Calculated properties

With PBEsol, we obtain for wurtzite zinc telluride (space group #186) a volume of 27.9 Å³ per atom. As measured, ZnTe (P63mc) has a volume of 27.59 Å³/atom (diffraction).
Calculations on VZn7 (space group Fm-3m) with optPBE-vdW yield a volume of 14.9 Å³ per atom.